Computed values

Calculations on SrZn₂Ga₂ [P4/nmm] with MACE-MPA-0 (machine-learned potential) yield a volume of 21 Å³/atom.
Calculations on LuInSn₂ [P4/nmm] with PET-OMat-S (machine-learned potential) yield a volume of 25 Å³/atom.
With HSE03, we obtain for CrPt5 [Pm] (-1.2% uniaxial strain along [010]) a volume of 15 Å³/atom.
Calculations on FeRh₄Si₂ [R3̄m] with PBEsol yield a volume of 13 Å³/atom.
With MEAM (force field), we obtain for VNi [I4₁/amd] a volume of 13 Å³/atom.
Calculations on Ge3Si4C3 [R3m] (at 6 GPa) with PET-OMat-S (machine-learned potential) yield a volume of 14 Å³/atom.
Calculations on HgPbZnCdS₄ [Cm] with HSE06 yield a volume of 26 Å³/atom.
Calculations on In7GaP2As6 [Pmm2] (+1% biaxial strain in the (001) plane) with PET-OMat-S (machine-learned potential) yield a volume of 28 Å³/atom.
With PBEsol, we obtain for CoCu₅Al₄ [P3m1] a volume of 13 Å³/atom.
With HSE06, we obtain for MgPb₃TeS₂Se [P1] a volume of 28 Å³/atom.
Calculations on SrHg₂Ga₂ [P4/nmm] with MACE-MPA-0 (machine-learned potential) yield a volume of 25 Å³/atom.
With r2SCAN, we obtain for Ni5In2 [Cccm] (+3% biaxial strain in the (001) plane) a volume of 14 Å³/atom.
With MACE-MPA-0 (machine-learned potential), we obtain for CuPtAl₁₂ [R3̄] a volume of 16 Å³/atom.
With PBEsol, we obtain for La₂Pd₄GeSb₃ [P4̄m2] a volume of 21 Å³/atom.
Calculations on WFe₂Ni [P4/mmm] (+1.6% biaxial strain parallel to (001)) with LDA (remark: doubtful) yield a volume of 11 Å³/atom.
With r2SCAN, we obtain for gallium(III) arsenate (GaAsO₄) [C2/m] a volume of 11 Å³/atom. Measurements on GaAsO4 (P3121) find a volume of 13.63 Å³/atom (293 K, diffraction).